alpha-GeSe (Pnma) | BEEF-vdW, with its ensemble's spread | formation energy per atom: -0.25 eV per atom; vs expt.: formation enthalpy = -50.3 kJ/mol (298.15 K)
Heusler Pd2TiSn (Fm-3m) | vdW-DF-cx | magnetic moment per atom: 0.00 μB per atom
Tl3AsSe3 (R3m) | B3LYP (remark: it relaxed far from the starting structure) | isotropic shear modulus: 1.20 GPa | aggregate Young's modulus: 3.32 GPa | orientation-averaged Poisson's ratio: 0.382 | C11: 8.5 GPa | C12: 3.7 GPa | C13: 4.3 GPa; vs expt.: C11 = 33.9 GPa (acoustic velocity)
rutile MgF2 (P4_2/mnm) | GGA-PBEsol | unit-cell parameter a: 4.639 angstrom | lattice parameter c: 3.063 angstrom; vs expt.: a = 4.623, c = 3.052 Å (tetragonal, 298 K)
cubic CsSnCl3 (Pm-3m) | r²SCAN | formation energy per atom: -1.64 eV per atom
lawrencite (FeCl2) (R-3m) | BLYP (remark: it relaxed far from the starting structure) | unit-cell parameter a: 3.638 angstrom | lattice parameter c: 31.166 angstrom; vs expt.: a = 3.578, c = 17.52 Å (lawrencite)
farringtonite Mg3(PO4)2 | optB88-vdW | unit-cell parameter a: 5.112 angstrom | b lattice parameter: 8.254 angstrom | lattice parameter c: 8.879 angstrom | unit-cell angle β: 121.10 degrees; vs expt.: a = 5.077, b = 8.231, c = 8.833 Å (monoclinic alpha phase, powder XRD, on the paper's own axes)
mercury fluoride (HgF) (I4/mmm) | revPBE | formation energy per atom: -1.07 eV per atom; vs expt.: formation enthalpy = -242 kJ/mol, or -1.25 eV/atom